{"formula": "TaNbN2", "sg": "Pmm2", "case": "+3% biaxial strain in the (001) plane, other dimensions held", "xc": "LDA", "remark": "doubtful", "DOS within ~0.2 eV of EF [states/eV per atom]": 0.054}
{"formula": "BiSrNO2", "sg": "I4/mcm", "case": "at 5 GPa", "xc": "PBE", "remark": "doubtful", "DOS within ~0.2 eV of EF [states/eV per atom]": 0.534}
{"formula": "CuAl2", "sg": "P-3m1", "case": "+2% biaxial strain in the (0001) plane", "xc": "WC", "DOS within ~0.2 eV of EF [states/eV per atom]": 0.240, "average in-plane normal stress (+ tensile, − compressive) [GPa]": 3.240}
{"formula": "hcp titanium", "xc": "PBE", "DOS within ~0.2 eV of EF [states/eV per atom]": 1.105, "Fermi-surface average of vF [10⁵ m/s]": 2.686, "polarization-averaged intraband plasma energy [eV]": 3.794, "unscreened plasma energy in the basal plane [eV]": 3.762, "c-axis Drude plasma frequency [eV]": 3.857, "orientation-averaged ρλ product [10⁻¹⁶ Ω m²]": 11.80, "experimental value": "plasma energy 2.52 eV (Drude fit by eye to infrared optical constants)"}